Task: estimate the PBEsol result for the neutral F vacancy in Cs2CdNiF6 (space group Fm-3m, #225) (30-site supercell) (remark: not the ground state; doubtful).
Answer: computed widest gap near the Fermi level 0.313 eV

Q: What does r²SCAN+D3(BJ)-ATM give for MgCdZn2O4 (space group I-4)?
A: The computed widest gap near the Fermi level is 1.336 eV and the computed gap between filled and empty levels is 1.336 eV.

Q: What does HSE06 give for MgCd4S2Se3 (space group Cm)?
A: The computed widest gap near the Fermi level is 1.812 eV and the computed gap between filled and empty levels is 1.812 eV.

Task: estimate the HSE06 result for a P-on-Sn substitution in ordered Si0.5Ge0.25Sn0.25 (space group P-4m2, #115) (substitution level 1/8).
Answer: computed widest gap near the Fermi level 0.712 eV and computed gap between filled and empty levels 0.000 eV

Task: estimate the GW (G0W0@r²SCAN) result for Bi substituting for Se (site 2 of 3) in Cd6S2Se3Te (space group Cm) (1 in 9).
Answer: computed widest gap near the Fermi level 0.486 eV and computed gap between filled and empty levels 0.486 eV

Task: estimate the N12 result for a Cr-on-Ge substitution in HfGeO4 (hafnium germanate) (space group I4_1/a, #88) (substitution level 1/4).
Answer: computed widest gap near the Fermi level 1.188 eV and computed gap between filled and empty levels 1.188 eV

Task: estimate the DD-RSH-CAM result for a Fe-on-Rh substitution (7-fold site) in Nb4Rh5As5 (space group C2, #5) (substitution level 1/10).
Answer: computed widest gap near the Fermi level 0.282 eV, computed gap between filled and empty levels 0.282 eV, net spin moment of the cell 1 μB and largest spin moment on one atom 3.050 μB

Q: What does HSE06 give for the neutral Ni vacancy in SrNi2As2O8 (space group R-3, #148) (52-site supercell)?
A: The computed widest gap near the Fermi level is 3.496 eV, the computed gap between filled and empty levels is 0.147 eV, the net spin moment of the cell is 12 μB and the largest spin moment on one atom is 1.731 μB.

Task: estimate the AM05 result for a Ti-on-vanadium substitution in SrAgVO4 (space group P2_1/m, #11) (substitution level 1/4).
Answer: computed widest gap near the Fermi level 2.452 eV and computed gap between filled and empty levels 0.066 eV

Q: What does evGW0@r²SCAN give for WCl3Br (space group C2/m, #12) (remark: doubtful)?
A: The computed widest gap near the Fermi level is 1.573 eV.

Q: What does r²SCAN+rVV10 give for a Br-on-O substitution (next to 4 La) in lanthanum zirconium oxide pyrochlore (substitution level 1/28)?
A: The computed widest gap near the Fermi level is 3.461 eV and the computed gap between filled and empty levels is 0.818 eV.

Task: estimate the MS-B86bl result for H2CuSe2O6 (space group P2_1/c, #14) (remark: not the ground state).
Answer: computed widest gap near the Fermi level 1.768 eV and computed gap between filled and empty levels 1.112 eV

Q: What does PBEsol give for a Na-on-Nb substitution in fergusonite yttrium orthoniobate (substitution level 1/4) (remark: doubtful)?
A: The computed widest gap near the Fermi level is 2.645 eV.
In experiments on undoped YNbO4 (C2/c), the band gap is 4.4 eV (transmittance).

Task: estimate the HSE06 result for a Se-on-As substitution (site 2 of 2) in ordered GaP0.6As0.4 (space group Cm, #8) (substitution level 1/6).
Answer: computed widest gap near the Fermi level 2.008 eV and computed gap between filled and empty levels 0.000 eV
In experiments on undoped GaP0.6As0.4 (alloy, F-43m), the band gap is 2.1 eV (300 K).

Q: What does DSH give for pyrite-type GeN2 (space group Pa-3)?
A: The computed widest gap near the Fermi level is 4.123 eV and the computed gap between filled and empty levels is 4.123 eV.

Task: estimate the HISS result for a Cu-on-Ge substitution in gamma-magnesium orthogermanate (x_Cu = 25%).
Answer: computed widest gap near the Fermi level 3.476 eV, computed gap between filled and empty levels 2.224 eV, net spin moment of the cell 3 μB and largest spin moment on one atom 1.153 μB
When Mg2GeO4 (spinel, Fd-3m) is measured, the optical gap is 5.1 eV (film, spectroscopic ellipsometry).

Q: What does GAM give for TlBC4N4 (thallium tetracyanoborate) (space group C2/c, #15)?
A: The computed widest gap near the Fermi level is 4.980 eV and the computed gap between filled and empty levels is 4.980 eV.

Task: estimate the HSE06 result for a P-on-O substitution (site 2 of 2) in orthorhombic perovskite strontium zirconium trioxide (space group Pnma, #62) (substitution level 1/24).
Answer: computed widest gap near the Fermi level 1.665 eV, computed gap between filled and empty levels 1.628 eV, net spin moment of the cell 1 μB and largest spin moment on one atom 0.489 μB

Q: What does SCAN+rVV10 give for the neutral Cs vacancy in Cs2MoF6 (space group P-3m1, #164) (27-site supercell)?
A: The computed widest gap near the Fermi level is 3.722 eV and the computed gap between filled and empty levels is 0.000 eV.

Q: What does PBEsol give for a Cl-on-O substitution (next to 5 Mg and 1 Zn) in ordered Mg0.5Zn0.5O (space group C2/m, #12) (substitution level 1/18)?
A: The computed widest gap near the Fermi level is 1.826 eV and the computed gap between filled and empty levels is 0.000 eV.
In the lab, Mg0.5Zn0.5O (alloy, P63mc) shows a band gap of 4.5 eV (film).

Q: What does HSE06 give for the neutral S vacancy (site 3 of 8) in ordered Hg0.25Zn0.75S (space group Pm, #6) (32-site supercell)?
A: The computed widest gap near the Fermi level is 2.102 eV and the computed gap between filled and empty levels is 2.102 eV.

Task: estimate the LDA result for the neutral F self-interstitial in Rb2CaZnF6 (space group Fm-3m, #225) (40-site supercell).
Answer: computed widest gap near the Fermi level 4.630 eV and computed gap between filled and empty levels 0.530 eV

Q: What does HSE06 give for a Sr-on-Mg substitution in chalcopyrite magnesium silicon diphosphide (substitution level 1/10)?
A: The computed widest gap near the Fermi level is 1.979 eV and the computed gap between filled and empty levels is 1.979 eV.
As measured, undoped MgSiP2 (I-42d) has a band gap of 2.2 eV.

Task: estimate the r2SCAN result for a neutral Ag interstitial in InGaZnO4 (space group R3m) (28-atom cell).
Answer: computed widest gap near the Fermi level 1.009 eV and computed gap between filled and empty levels 0.000 eV
In the lab, undoped InGaZnO4 (R-3m) shows a band gap of 3.27 eV (powder, optical gap).